## SrCa3O4 [Pm-3m]
PET-OMAD-S (machine-learned potential) results
bulk elastic modulus: 105 GPa

## B6Mo2Ta [R-3m, No. 166]
PET-OMAD-S (machine-learned potential) results
bulk elastic modulus: 287 GPa

## zinc telluride (ZnTe) [F-43m, No. 216], biaxial ε∥ = +1%, (001) plane
DFT (PBEsol) results
bulk elastic modulus: 50 GPa
expt.: unstrained ZnTe (F-43m): bulk modulus 51 GPa

## LaPb3 [Pm-3m, No. 221], external pressure of 2 GPa
PET-OMAD-S (machine-learned potential) results
bulk elastic modulus: 54 GPa

## BaPb3Se4 [Pm-3m, No. 221]
DFT (PBEsol) results
bulk elastic modulus: 49 GPa

## Mg2O6SnTi [R3, No. 146]
PET-OMAD-S (machine-learned potential) results
bulk elastic modulus: 154 GPa

## AsCHfTi [P4/mmm, No. 123]
DFT (PBEsol) results
bulk elastic modulus: 165 GPa

## RbS2Y [R-3m, No. 166]
DFT (PBEsol) results
bulk elastic modulus: 47 GPa